DFT results

| Compound | Space group | System | Method | Remark | Result | experimental value |
|---|---|---|---|---|---|---|
| La2N4NbO2Ta | Pm | - | LAK | - | computed minimum direct band gap 2.064 eV | - |
| Mg5Na | P6/mmm | - | HSE06 | - | computed energy band gap 0.00 eV | - |
| Mo13TaW2 | P4/mmm | - | PET-MAD-S 1.6 (machine-learned potential) | - | VRH shear modulus G 98.86 GPa; E_VRH 251.5 GPa; c11 322.2 GPa; c12 114.2 GPa; c13 114.8 GPa; c33 321.2 GPa | - |
| Mn2SeTe | P3m1 | - | GGA-PBEsol | not the ground state | bulk modulus B 42 GPa | - |
| anti-rutile NTi2 | - | - | GGA-PBEsol | - | c33 461.0 GPa; c44 149.6 GPa; Poisson's ratio (Voigt–Reuss–Hill average) 0.256; polycrystalline longitudinal sound velocity 8.794 km s⁻¹; polycrystalline shear wave velocity 5.039 km s⁻¹; θ_D from the mean sound velocity 727.3 K | - |
| fct CoPt | - | +4.5% biaxial strain in the (001) plane | GGA-PBEsol | - | near-Fermi-level density of states (DOS, window half-width ≈ 0.2 eV) 1.320 states/eV per atom; average Fermi velocity 3.386 10⁵ m/s; spin polarization near the Fermi level -72.26 %; largest local spin magnetic moment μ_spin 1.900 μB; orbital moment m_orb of the most strongly magnetic element 0.091 μB; strain energy 49.77 meV per atom | CoPt (P4/mmm): ordered moment = 1.7 μB (for Co, on a powder) |
| Mg2Ni | Fm-3m | - | EAM (force field) | - | polycrystalline longitudinal sound velocity 4.417 km s⁻¹; polycrystalline shear wave velocity 1.392 km s⁻¹; θ_D from the mean sound velocity 168.1 K | Mg2Ni (P6222): Debye temperature = 420 K (Ni-site Debye temperature only, from gamma-ray scattering, nuclear resonant photon scattering) |
| Hf2Se | P63/mmc | - | HSE06 | - | computed energy band gap 0.00 eV | - |
| MgMn2NbO6 | P1 | - | GGA-PBEsol | - | magnetization M 0.10 μ_B/atom | - |
| Cu2O2SSb2Se | P4mm | - | MACE-MPA-0+D3(BJ) (machine-learned potential) | - | formation energy per atom -0.74 eV/atom | - |
| HfInTe2 | R-3m | on the lattice of HfInSe2 | r²SCAN | - | average nearest-neighbor distance 2.821 Å; mean bond length between the Te site and its 3 nearest neighbours 2.787 Å | - |
| CuTiZn | P6/mmm | - | GGA-PBEsol | - | formation energy per atom -0.18 eV/atom | - |
| KCO2H | Cmcm | +2% biaxial strain in the (100) plane | PET-OMat-S (machine-learned potential) | - | V/N 15.2 Å^3/atom | - |
| Fe2GeMnSi | P2/m | - | r2SCAN+rVV10 | - | magnetization M 1.47 μ_B/atom | - |
| Mn4MoTi | F-43m | - | MACE-MPA-0 (machine-learned potential) | - | formation energy per atom -0.20 eV/atom | - |
| In6NP2Ti6 | C2/m | - | GGA-PBEsol | - | near-Fermi-level density of states (DOS, window half-width ≈ 0.4 eV) 0.586 states/eV per atom | - |
| Co2Fe5Ni | I4/mmm | -1% biaxial strain in the (001) plane | r²SCAN | - | strain along the (001) plane normal 1.126 % | - |
| Bi2CdRb2Sr | P-4m2 | - | GGA-PBEsol | - | V/N 39.6 Å^3/atom | - |
| Hf2SSe5Sn | P3m1 | -1% biaxial strain in the (0001) plane | HSE06+D3 | - | computed minimum direct band gap 1.758 eV; harmonic mean of the directional hole effective masses 0.282 mₑ; strain energy 2.498 meV per atom; average in-plane stress (tensile positive) -1.493 GPa | - |
| Al3Ni2Ru4Ti3 | P-3m1 | P-3m1 order with 67% unlike pairs | r²SCAN | - | near-Fermi-level density of states (DOS, window half-width ≈ 0.4 eV) 0.470 states/eV per atom | - |
| AsBaCdNa | P4/nmm | - | GGA-PBEsol | - | near-Fermi-level density of states (DOS, window half-width ≈ 0.2 eV) 0.439 states/eV per atom; c11 37.89 GPa; c12 24.35 GPa; c13 19.66 GPa; c33 34.63 GPa; c44 10.48 GPa | - |
| Ni2P2U | I4/mmm | +2.25% uniaxial strain along [110] | GGA-PBEsol | - | mean ε_trans -0.744 % | - |
| O2Zr | P3121 | - | LDA | - | computed energy band gap 4.45 eV | O2Zr (phase not stated): band gap = 5.8 eV |
| SSe3V2 | Pmn21 | on the lattice of Sn2SSe3 | r2SCAN+rVV10 | - | near-Fermi-level density of states (DOS, window half-width ≈ 0.4 eV) 0.631 states/eV per atom; spin polarization near the Fermi level 50.98 %; largest local spin magnetic moment μ_spin 1.669 μB | - |